Calculated properties

Q: What does r2SCAN give for WTiIr2O8 (space group Cmm2) (+1% biaxial strain in the (100) plane)?
A: The cell length a is 6.600 Å, the b-axis lattice constant is 6.788 Å, the cell length c is 5.975 Å, the D_calc is 9.233 g cm⁻³, the average nearest-neighbour interatomic distance is 1.935 Å and the d_min(O–first shell) is 1.867 Å.

In the lab, unstrained HfO2 (phase not stated) shows a density of 10.108 g/cm³ (X-ray diffraction).
Q: What does r2SCAN give for cotunnite HfO2 (space group Pnma) (-1.5% biaxial strain in the (001) plane)?
A: The cell length a is 5.436 Å, the b-axis lattice constant is 3.250 Å, the cell length c is 6.519 Å, the D_calc is 12.14 g cm⁻³, the average nearest-neighbour interatomic distance is 2.132 Å and the d_min(Hf–first shell) is 2.112 Å.

Task: estimate the r2SCAN+rVV10 result for Tl2SnF2Cl4 (space group C2/m).
Answer: cell length a 9.013 Å, b-axis lattice constant 9.850 Å, cell length c 6.640 Å, D_calc 5.401 g cm⁻³, average nearest-neighbour interatomic distance 2.395 Å and lattice parameter β (conventional cell) 132.5 deg

In experiments on ZrCo2Sn (Fm-3m), a = 6.246 Å (polycrystal, powder XRD) and the density is 8.99 g/cm³ (AlCu2Mn type, X-ray density).
Task: estimate the PBEsol result for Heusler ZrCo₂Sn.
Answer: cell length a 6.202 Å, D_calc 9.127 g cm⁻³ and average nearest-neighbour interatomic distance 2.686 Å

Task: estimate the r2SCAN result for Pb₂SeS (space group P4/mmm) (+1.5% biaxial strain in the (001) plane).
Answer: cell length a 4.366 Å, cell length c 6.056 Å, D_calc 7.559 g cm⁻³, average nearest-neighbour interatomic distance 3.028 Å, d_min(S–first shell) 3.028 Å and longest center-to-vertex distance in the S coordination polyhedron 3.087 Å

Q: What does r2SCAN+D3(BJ) give for TiMo₃SSe₇ (space group Cm) (at 2 GPa)?
A: The cell length a is 25.50 Å, the b-axis lattice constant is 3.296 Å, the cell length c is 5.745 Å, the D_calc is 6.499 g cm⁻³, the average nearest-neighbour interatomic distance is 2.486 Å and the d_min(Se–first shell) is 2.515 Å.

Q: What does PBEsol give for Fe4IrAl5 (space group P4/mmm) (-0.8% biaxial strain in the (001) plane)?
A: The cell length a is 2.860 Å, the cell length c is 14.42 Å, the D_calc is 7.747 g cm⁻³, the average nearest-neighbour interatomic distance is 2.472 Å, the d_min(Al–first shell) is 2.456 Å and the longest center-to-vertex distance in the Al coordination polyhedron is 3.173 Å.

Task: estimate the PBEsol result for LaSe2 (space group P4/nmm).
Answer: cell length a 4.170 Å, cell length c 8.540 Å, D_calc 6.637 g cm⁻³ and average nearest-neighbour interatomic distance 3.013 Å

Task: estimate the r2SCAN+D3(BJ) result for C₂N₂Te₃ (space group Pnma).
Answer: cell length a 10.20 Å, b-axis lattice constant 14.66 Å, cell length c 4.784 Å, D_calc 4.037 g cm⁻³, average nearest-neighbour interatomic distance 1.643 Å and d_min(Te–first shell) 2.059 Å

Task: estimate the rVV10 result for C₈H₈P₂Se₂ (space group C2/c) (at 3 GPa).
Answer: cell length a 9.538 Å, b-axis lattice constant 13.08 Å, cell length c 9.181 Å, D_calc 2.433 g cm⁻³, average nearest-neighbour interatomic distance 1.294 Å and average distance from the P site to its first coordination shell 1.425 Å

Q: What does HSE06 give for CdHgS₂ (space group Pna2₁) (+0.75% biaxial strain in the (001) plane)?
A: The cell length a is 7.295 Å, the b-axis lattice constant is 8.416 Å, the cell length c is 6.764 Å, the D_calc is 6.032 g cm⁻³, the average nearest-neighbour interatomic distance is 2.559 Å and the d_min(Hg–first shell) is 2.568 Å.

Task: estimate the HSE06 result for Li₄SnSiS₆ (space group P1) (+4.5% uniaxial strain along [100]).
Answer: cell length a 6.779 Å, b-axis lattice constant 6.716 Å, cell length c 6.751 Å, D_calc 2.398 g cm⁻³, average nearest-neighbour interatomic distance 2.269 Å and d_min(S–first shell) 2.079 Å

Task: estimate the PBEsol result for Zr₂FeIr (space group P4/mmm) (spins parallel).
Answer: cell length a 4.520 Å, cell length c 3.251 Å, D_calc 10.76 g cm⁻³ and average nearest-neighbour interatomic distance 2.784 Å

In the lab, PdSn (Pnma) shows a = 6.13, b = 3.87, c = 6.32 Å (diffraction, on the paper's own axes).
Q: What does PBEsol give for MnP-type PdSn?
A: The cell length a is 6.129 Å, the b-axis lattice constant is 3.932 Å, the cell length c is 6.300 Å, the D_calc is 9.850 g cm⁻³ and the average nearest-neighbour interatomic distance is 2.659 Å.

Q: What does r2SCAN give for VRu (space group Imma)?
A: The cell length a is 2.961 Å, the b-axis lattice constant is 4.204 Å, the cell length c is 8.582 Å, the D_calc is 9.451 g cm⁻³ and the average nearest-neighbour interatomic distance is 2.541 Å.

Q: What does r2SCAN+D3(BJ) give for Pt2S3 (space group R-3m)?
A: The cell length a is 3.571 Å, the cell length c is 48.52 Å, the D_calc is 9.042 g cm⁻³, the average nearest-neighbour interatomic distance is 2.357 Å, the d_min(S–first shell) is 2.306 Å and the longest center-to-vertex distance in the S coordination polyhedron is 2.394 Å.